With r²SCAN+D3(BJ), we obtain for Ta$_{3}$WSe$_{8}$ (Cm) a lattice constant a of 13.02 Å, a lattice constant b of 3.410 Å and a lattice constant c of 11.83 Å. Calculations on Sn substituting for Mg (next to 2 Ag, 1 Au, 5 La and 4 Mg) in Mg4La2AuAg (Amm2) (1 in 16) with r2SCAN meta-GGA yield a lattice constant a of 8.074 Å, a lattice constant b of 4.659 Å, a lattice constant c of 10.59 Å, a mean distance from the doped site to its 12 nearest neighbours of 3.297 Å and a change in volume per atom of -0.322 %. Calculations on Br substituting for O (6-fold site) in BaZrO3 (I4/mcm) (1 in 24) with r2SCAN meta-GGA yield a lattice constant a of 5.947 Å, a lattice constant c of 8.733 Å, a mean distance from the doped site to its 2 nearest neighbours of 2.570 Å and a change in volume per atom of 3.866 %. With r2SCAN meta-GGA, we obtain for Ga on the Ge site (5-fold site) in Ca$_{2}$Ir$_{4}$ZnGe$_{3}$ (C222) (1 out of 9) a lattice constant a of 5.921 Å, a lattice constant b of 5.923 Å, a lattice constant c of 10.19 Å, a mean distance from the doped site to its 5 nearest neighbours of 2.493 Å and a change in volume per atom of 0.203 %. Calculations on Sc$_{2}$CoGa (P4/mmm) with r2SCAN meta-GGA yield a lattice constant a of 3.234 Å and a lattice constant c of 6.605 Å. With r2SCAN meta-GGA, we obtain for ZrMoO$_{4}$ (Cmmm) a lattice constant a of 6.709 Å, a lattice constant b of 6.742 Å and a lattice constant c of 3.229 Å. Calculations on La3Ga3Al8 (Immm) with DFT (PBEsol) yield a lattice constant a of 4.433 Å, a lattice constant b of 10.12 Å and a lattice constant c of 12.81 Å. Calculations on W substituting for V in Zr2TiVC4 (R3m) (1 in 4) with r2SCAN meta-GGA yield a lattice constant a of 3.184 Å, a lattice constant c of 31.02 Å, a mean distance from the doped site to its 6 nearest neighbours of 2.185 Å and a change in volume per atom of 0.726 %. Calculations on Cd substituting for Hg in Cu2HgSiS3Te (Cm) (1 in 4) with r2SCAN meta-GGA yield a lattice constant a of 8.021 Å, a lattice constant b of 7.959 Å, a lattice constant c of 6.560 Å, a mean distance from the doped site to its 4 nearest neighbours of 2.634 Å and a change in volume per atom of -0.223 %. With DFT (PBEsol), we obtain for Si on the Ge site in Mn$_{3}$Ge (P6$_{3}$/mmc) (1 out of 6) a lattice constant a of 5.070 Å, a lattice constant c of 4.095 Å, a mean distance from the doped site to its 12 nearest neighbours of 2.519 Å and a change in volume per atom of -0.778 %. Calculations on MgLa2NbO6 (R-3) with r2SCAN meta-GGA yield a lattice constant a of 5.753 Å, a lattice constant c of 13.30 Å, a density of 6.415 g/cm³, a mean distance to the nearest neighbour of 2.114 Å and a shortest distance between two atoms of 2.034 Å. With r2SCAN meta-GGA, we obtain for Mg$_{3}$Y$_{3}$AgCuZn (P$\bar{6}$) a lattice constant a of 7.536 Å and a lattice constant c of 4.119 Å. With HSE06 hybrid DFT, we obtain for Mg2GeSe4 (I-42m) a lattice constant a of 6.159 Å, a lattice constant c of 10.24 Å, a density of 3.736 g/cm³, a mean distance to the nearest neighbour of 2.421 Å and a shortest distance between two atoms of 2.356 Å. Calculations on L12 ZrAl$_{3}$ with r2SCAN meta-GGA yield a lattice constant a of 4.083 Å, a density of 4.200 g/cm³, a mean distance to the nearest neighbour of 2.887 Å and a mean distance from Zr to its 12 nearest neighbours of 2.887 Å. When it is measured, a = 4.08 Å. When ZrAl3 (tetragonal, I4/mmm) is measured, the density is 4.1 g/cm³. Calculations on I substituting for S in CuCNS (P63mc) (1 in 8) with r2SCAN meta-GGA yield a lattice constant a of 3.853 Å, a lattice constant c of 11.09 Å, a mean distance from the doped site to its nearest neighbour of 2.588 Å and a change in volume per atom of 5.101 %. Calculations on vanadium on the Mo site (next to 3 S and 3 Se) in WMo$_{3}$S$_{4}$Se$_{4}$ (Imm2) (1 out of 6) with r²SCAN+rVV10 yield a lattice constant a of 3.248 Å, a lattice constant b of 25.41 Å, a lattice constant c of 5.616 Å, a mean distance from the doped site to its 6 nearest neighbours of 2.413 Å and a change in volume per atom of -0.892 %. Calculations on Nb on the Co site in D019 MoCo$_{3}$ (1 out of 18) with r2SCAN meta-GGA yield a lattice constant a of 5.112 Å, a lattice constant c of 4.148 Å, a mean distance from the doped site to its 12 nearest neighbours of 2.616 Å and a change in volume per atom of 3.342 %. Calculations on SrRh2As2 (I4/mmm) with r2SCAN meta-GGA yield a lattice constant a of 4.050 Å, a lattice constant c of 12.14 Å, a density of 7.394 g/cm³, a mean distance to the nearest neighbour of 2.620 Å and a shortest distance between two atoms of 2.447 Å. In the lab, it shows a = 4.112, c = 11.431 Å (single crystal, single-crystal X-ray diffraction). Calculations on Cu$_{2}$In$_{2}$SiS$_{6}$ (Cc) with r2SCAN meta-GGA yield a lattice constant a of 11.92 Å, a lattice constant b of 6.812 Å and a lattice constant c of 12.01 Å. Calculations on Ta on the Mo site in Rb$_{3}$NaMo$_{2}$O$_{8}$ (P$\bar{3}$m1) (1 out of 6) with r2SCAN meta-GGA yield a lattice constant a of 6.140 Å, a lattice constant c of 7.916 Å, a mean distance from the doped site to its 4 nearest neighbours of 1.851 Å and a change in volume per atom of 0.779 %. Calculations on FeAl$_{6}$ (Cmcm) with r2SCAN meta-GGA yield a lattice constant a of 7.374 Å, a lattice constant b of 6.411 Å and a lattice constant c of 8.687 Å. In the lab, it shows a = 7.437 Å (diffraction, on the paper's own axes). Calculations on Pt substituting for Y (site 2 of 4) in Ba3Y4O9 (R3) (1 in 8) with r2SCAN meta-GGA yield a lattice constant a of 6.135 Å, a lattice constant c of 25.24 Å and a change in volume per atom of -0.436 %. Calculations on Tl$_{2}$CS$_{3}$ (C2/c) with r2SCAN meta-GGA yield a lattice constant a of 11.02 Å, a lattice constant b of 6.796 Å, a lattice constant c of 9.314 Å, a density of 5.596 g/cm³, a mean distance to the nearest neighbour of 2.173 Å and a β of the conventional cell of 118.4 °. Calculations on F on the N site in Al$_{6}$C$_{3}$N$_{2}$ (R$\bar{3}$m) (1 out of 8) with r2SCAN meta-GGA yield a lattice constant a of 3.278 Å, a lattice constant c of 40.04 Å and a change in volume per atom of 1.100 %.